With PBEsol, we obtain for AlTi<sub>4</sub>N<sub>2</sub>S (#187) (remark: without LO-TO splitting) a highest Γ-point phonon frequency of 598 cm^-1.

Calculations on Nb4Se3S (P-6m2) (at 5 GPa) with PBEsol (remark: without LO-TO splitting) yield a highest Γ-point phonon frequency of 389 cm^-1.

Calculations on half-Heusler ZnNaSb (#216) with PBEsol (remark: without LO-TO splitting) yield a highest Γ-point phonon frequency of 197 cm^-1.

Calculations on Cd2GeSiAs4 (I-4) (at 3 GPa) with LDA (remark: without LO-TO splitting) yield a highest Γ-point phonon frequency of 398 cm^-1.

With MACE-MPA-0 (machine-learned potential), we obtain for SnCsCl<sub>3</sub> (#140) (on the lattice of CsSnBr3) (remark: without LO-TO splitting) a highest Γ-point phonon frequency of 209 cm^-1.

With PET-OMAD-S (machine-learned potential), we obtain for HfZrO4 (Pmn21) (remark: without LO-TO splitting) a highest Γ-point phonon frequency of 677 cm^-1.

With MACE-MPA-0+D3(BJ) (machine-learned potential), we obtain for Al<sub>5</sub>In<sub>2</sub>As<sub>6</sub>Sb (#160) (remark: without LO-TO splitting) a highest Γ-point phonon frequency of 358 cm^-1.

With r2SCAN+D3(BJ)-ATM, we obtain for HfHgCl<sub>6</sub> (#148) (+3% uniaxial strain along [0001]) (remark: without LO-TO splitting) a highest Γ-point phonon frequency of 340 cm^-1.

With r2SCAN+rVV10, we obtain for galena (PbS) (#225) (+3% uniaxial strain along [110], other dimensions held) (remark: without LO-TO splitting) a highest Γ-point phonon frequency of 55 cm^-1. Measurements on unstrained PbS (Fm-3m) find a highest zone-centre phonon of 65.04 cm⁻¹ (300 K, zone-centre TO phonon).

With r2SCAN, we obtain for Sr2ScSbO6 (I4/m) (+1.6% biaxial strain in the (110) plane) (remark: without LO-TO splitting) a highest Γ-point phonon frequency of 765 cm^-1.

Calculations on GaCl2Br (C2/m) (at 3 GPa) with r2SCAN+D3(BJ) (remark: without LO-TO splitting) yield a highest Γ-point phonon frequency of 446 cm^-1.

Calculations on Ce<sub>2</sub>N<sub>2</sub>Se (#164) with r2SCAN (remark: without LO-TO splitting) yield a highest Γ-point phonon frequency of 468 cm^-1.

With r2SCAN, we obtain for Mo<sub>2</sub>VHf<sub>2</sub> (#166) (+3.6% uniaxial strain along [11-20]) (remark: without LO-TO splitting) a highest Γ-point phonon frequency of 220 cm^-1.

With r2SCAN, we obtain for Sr<sub>2</sub>SiS<sub>4</sub> (#11) (remark: without LO-TO splitting) a highest Γ-point phonon frequency of 545 cm^-1.

Calculations on Zn<sub>2</sub>MgBeS<sub>4</sub> (#111) (-1.5% biaxial strain in the (100) plane, other dimensions held) with PBEsol (remark: without LO-TO splitting) yield a highest Γ-point phonon frequency of 526 cm^-1.

Calculations on SnCd<sub>2</sub>GeAs<sub>4</sub> (#121) with PBEsol (remark: without LO-TO splitting) yield a highest Γ-point phonon frequency of 257 cm^-1.

Calculations on AuPtSr<sub>4</sub> (#123) with PET-OMat-S (machine-learned potential) (remark: without LO-TO splitting) yield a highest Γ-point phonon frequency of 136 cm^-1.

Calculations on fluorite-type In<sub>2</sub>Pt with MACE-MPA-0 (machine-learned potential) (remark: without LO-TO splitting) yield a highest Γ-point phonon frequency of 130 cm^-1.

Calculations on Ag3TiF7 (R3m) (-1% uniaxial strain along [11-20]) with r2SCAN (remark: without LO-TO splitting) yield a highest Γ-point phonon frequency of 548 cm^-1.

With SevenNet-l3i5 (machine-learned potential), we obtain for Pt<sub>2</sub>RhGe<sub>2</sub> (#164) (remark: without LO-TO splitting) a highest Γ-point phonon frequency of 197 cm^-1.

Calculations on TaNb<sub>2</sub>C<sub>3</sub> (#71) with PET-MAD-S 1.6 (machine-learned potential) (remark: without LO-TO splitting) yield a highest Γ-point phonon frequency of 585 cm^-1.

Calculations on Al<sub>4</sub>Se<sub>4</sub>BrClI<sub>2</sub> (#1) (on the lattice of Al4Te4BrClI2) with rVV10 (remark: without LO-TO splitting) yield a highest Γ-point phonon frequency of 503 cm^-1.

With PBEsol, we obtain for RhCuMo<sub>2</sub> (#25) (remark: without LO-TO splitting) a highest Γ-point phonon frequency of 247 cm^-1.

Calculations on GaB<sub>2</sub>As<sub>3</sub> (#119) with r2SCAN (remark: without LO-TO splitting) yield a highest Γ-point phonon frequency of 657 cm^-1.

Calculations on Al<sub>5</sub>P<sub>3</sub>O<sub>3</sub> (#25) with PBEsol (remark: without LO-TO splitting) yield a highest Γ-point phonon frequency of 1052 cm^-1.

Calculations on α-CO (#198) (at 1.5 GPa) with HSE06+D3 (remark: without LO-TO splitting) yield a highest Γ-point phonon frequency of 2241 cm^-1. Measurements on CO (P213) at ambient pressure find a highest zone-centre phonon of 2139 cm⁻¹ (Raman scattering).

With PBEsol, we obtain for Zn<sub>2</sub>Mg<sub>4</sub>S<sub>3</sub>Se<sub>3</sub> (#156) (on the lattice of Cd4Zn2S3Se3) (remark: without LO-TO splitting) a highest Γ-point phonon frequency of 356 cm^-1.

With r2SCAN, we obtain for Zn<sub>2</sub>Sc<sub>3</sub>Ge (#164) (remark: without LO-TO splitting) a highest Γ-point phonon frequency of 249 cm^-1.

With PET-OMat-S (machine-learned potential), we obtain for KSrMgIn (F-43m) (remark: without LO-TO splitting) a highest Γ-point phonon frequency of 142 cm^-1.

With HSE06, we obtain for SrZn5 (P6/mmm) (remark: without LO-TO splitting) a highest Γ-point phonon frequency of 205 cm^-1.

Calculations on AlInMg<sub>5</sub> (#123) with SevenNet-0 (machine-learned potential) (remark: without LO-TO splitting) yield a highest Γ-point phonon frequency of 248 cm^-1.

With PBEsol, we obtain for cubic perovskite ZnKF<sub>3</sub> (at 10 GPa) (remark: without LO-TO splitting) a highest Γ-point phonon frequency of 524 cm^-1. In experiments on ZnKF3 (Pm-3m) at ambient pressure, the highest zone-centre phonon is 408.1 cm⁻¹ (single crystal, infrared reflectivity at room temperature).